With MACE-MPA-0 (machine-learned potential), we obtain for IrGe2 in C2/m (remark: without LO-TO splitting) a highest phonon wavenumber at q = 0 (without LO–TO splitting) of 269 1/cm. With EAM (force field), we obtain for Au₄Ni in I4/mmm, no. 139 (remark: without LO-TO splitting) a highest phonon wavenumber at q = 0 (without LO–TO splitting) of 193 1/cm. Calculations on Sr2RuPt3Si4 in P-4m2 with PBEsol (remark: without LO-TO splitting) yield a highest phonon wavenumber at q = 0 (without LO–TO splitting) of 374 1/cm. With PBEsol, we obtain for Mg3La2O6 in R3m (remark: without LO-TO splitting) a highest phonon wavenumber at q = 0 (without LO–TO splitting) of 703 1/cm. Calculations on lithium bismuthate in R3c, no. 161 with MACE-MPA-0 (machine-learned potential) (remark: without LO-TO splitting) yield a highest phonon wavenumber at q = 0 (without LO–TO splitting) of 617 1/cm. With LDA, we obtain for Mn₃CdGe₂ in P6/mmm, no. 191 (remark: without LO-TO splitting) a highest phonon wavenumber at q = 0 (without LO–TO splitting) of 341 1/cm. Calculations on Pb₂Sn₄BeCdTe₈ in Fmmm, no. 69 with PET-MAD-S 1.6 (machine-learned potential) (remark: without LO-TO splitting) yield a highest phonon wavenumber at q = 0 (without LO–TO splitting) of 214 1/cm. With MACE-MPA-0 (machine-learned potential), we obtain for InGaSe3 in P63/mmc (remark: without LO-TO splitting) a highest phonon wavenumber at q = 0 (without LO–TO splitting) of 234 1/cm. With MACE-MPA-0 (machine-learned potential), we obtain for KMg₄As₃ in R3̄m, no. 166 (remark: without LO-TO splitting) a highest phonon wavenumber at q = 0 (without LO–TO splitting) of 320 1/cm. With SevenNet-0 (machine-learned potential), we obtain for NbVPt₁₄ in Imm2, no. 44 (remark: without LO-TO splitting) a highest phonon wavenumber at q = 0 (without LO–TO splitting) of 157 1/cm. With r2SCAN+D3(BJ), we obtain for carbon dioxide in Pbcn, no. 60 (-1.5% biaxial strain in the (100) plane) (remark: without LO-TO splitting) a highest phonon wavenumber at q = 0 (without LO–TO splitting) of 2407 1/cm. Measurements on CO2 (alpha-CO2 (cubic), Pa-3) find a highest zone-centre phonon of 2344 cm⁻¹ (film, 65 K, infrared transmission spectroscopy). With PET-OMat-S (machine-learned potential), we obtain for TaHf₅O₁₂ in C2/m, no. 12 (remark: without LO-TO splitting) a highest phonon wavenumber at q = 0 (without LO–TO splitting) of 746 1/cm. Calculations on W2Pd2AgAu in Imma with EAM (force field) (remark: without LO-TO splitting) yield a highest phonon wavenumber at q = 0 (without LO–TO splitting) of 180 1/cm. With PET-OMat-S (machine-learned potential), we obtain for Hf₅AlC₂ in P6̄m2, no. 187 (remark: without LO-TO splitting) a highest phonon wavenumber at q = 0 (without LO–TO splitting) of 573 1/cm. Calculations on DySH in P6̄m2, no. 187 with MACE-MPA-0 (machine-learned potential) (remark: without LO-TO splitting) yield a highest phonon wavenumber at q = 0 (without LO–TO splitting) of 1200 1/cm. With BEEF-vdW, we obtain for ordered PbPtS₀.₅Se₁.₅ in P4mm, no. 99 (remark: without LO-TO splitting) a highest phonon wavenumber at q = 0 (without LO–TO splitting) of 288 1/cm.